Relaxed structures from a DFT study of anatase TiO2 (I41/amd) with F on 3.12% of the O sites (1.8×10²¹ cm⁻³); periodic array of neutral dopants, at the undoped r2SCAN lattice

They can include metastable forms, forms that only their symmetry keeps from distorting, and reference structures, such as a clean host or a free molecule. Many lattices were held, and may come from another functional.

A doped cell (1 F, 31 O and 16 Ti atoms), relaxed in r2SCAN on the undoped crystal's lattice:
48
Lattice="-7.5551 0 0 0 -7.5551 0 -3.7775 -3.7775 9.58" pbc="T T T"
O -7.555 -6.611 0.799
O -3.778 -6.611 0.817
O -7.555 -2.833 0.786
F -3.778 -2.833 0.886
Ti -3.778 -4.815 1.235
Ti -7.555 -4.721 1.19
Ti -7.555 -0.946 1.19
Ti -3.778 -0.851 1.235
O -5.658 -4.701 1.597
O -1.897 -4.701 1.597
O -5.658 -0.965 1.597
O -1.897 -0.965 1.597
O -7.555 -8.507 3.181
O -3.778 -8.492 3.191
O -7.555 -4.714 3.181
O -3.778 -4.73 3.191
Ti -5.678 -8.506 3.595
Ti -1.877 -8.506 3.595
Ti -5.678 -4.716 3.595
Ti -1.877 -4.716 3.595
O -5.672 -6.611 3.991
O -1.883 -6.611 3.991
O -5.66 -2.833 4.001
O -1.895 -2.833 4.001
O -9.439 -8.5 5.581
O -5.671 -8.5 5.581
O -9.439 -4.721 5.581
O -5.671 -4.721 5.581
Ti -9.479 -6.611 5.962
Ti -5.631 -6.611 5.962
Ti -9.459 -2.833 5.985
Ti -5.651 -2.833 5.985
O -7.555 -6.611 6.385
O -3.778 -6.611 6.377
O -7.555 -2.833 6.408
O -3.778 -2.833 6.396
O -9.439 -10.388 7.985
O -5.671 -10.388 7.985
O -9.449 -6.611 7.967
O -5.662 -6.611 7.967
Ti -7.555 -10.388 8.337
Ti -7.555 -6.611 8.252
Ti -3.778 -10.388 8.393
Ti -3.778 -6.611 8.394
O -7.555 -8.464 8.842
O -3.778 -8.5 8.786
O -7.555 -4.757 8.842
O -3.778 -4.721 8.786
